Simulation summary

compound  space group  system  method  volume [Å³/atom]  measured
HfTaNb4N6  Pm, monoclinic  -2.4% [010] uniaxial strain  PET-OMAD-S (machine-learned potential)  10.5  -
Tl2SbBi  P4/mmm, tetragonal  +1% [001] uniaxial strain  DFT-LDA  28.7  -
ScInO3  R-3, rhombohedral  -  WC  12.1  -
BiSeI (bismuth selenoiodide)  Pnma, orthorhombic  +1.6% [010] uniaxial strain  PET-OMAD-S+D3(BJ) (machine-learned potential)  29.2  unstrained BiSeI (Pnma): volume = 32.34 Å³/atom (293 K, diffraction)
Zr3TiO8  I-42m, tetragonal  -  DFT (PBE)  11.3  -
Cu3SbSe4  R3m, rhombohedral  4.5 GPa  PET-MAD-S 1.6 (machine-learned potential)  21.2  Cu3SbSe4 (I-42m) at ambient pressure: volume = 22.59 Å³/atom (diffraction)
Sc3Ga2AlN6  Cm, monoclinic  -  DFT (PBEsol)  10.2  -
CuPt-ordered In2AsSb  -  -  PET-MAD-S 1.6 (machine-learned potential)  31.6  -